DFT results

## inverse perovskite Ba3PbO (Pm-3m)
r2SCAN results
volume: 33 A^3/atom
measured: volume 32.54 Å³/atom (diffraction)

## Mn2CuAl3(100) surface (Cmmm)
r2SCAN results
work function φ: 4.6 eV